Simulation summary

formula & space group & case & functional & calculated Eg [eV] & experiment \\
\hline
CsAuTe & Pmma & - & HSE06 & 1.8 & - \\
hafnium diselenide (HfSe2) & - & two-dimensional (2D) nanosheet & GGA-PBE & 0.6 & - \\
In2AlN3 & P3m1 & - & GGA-PBE & 0.3 & - \\
YNbN2Se & P-6m2 & - & r²SCAN & 0.0 & - \\
Zn6SSe5 & Cm & - & HSE06@PBE & 2.4 & - \\
MgZnCd2O4 & P-4m2 & 1 + 1 superlattice & WC & 0.5 & - \\
Al4P2AsSb & Cm & - & HSE06@PBE & 1.4 & - \\
TaNbSb4 & P2/m & 1 + 1 superlattice & GGA-PBEsol & 0.0 & - \\
GaBPSb & P3m1 & - & HSE06@PBE & 1.3 & - \\
ZrNbN2 & C2/m & - & TPSS & 0.0 & - \\
gallium antimonide (GaSb) & - & - & B3PW91 & 1.0 & band gap = 0.81 eV (zincblende, 4 K) \\
α-zirconium monosilicide & Pnma & - & r²SCAN & 0.0 & band gap = 0 eV (B27, metallic, no gap) \\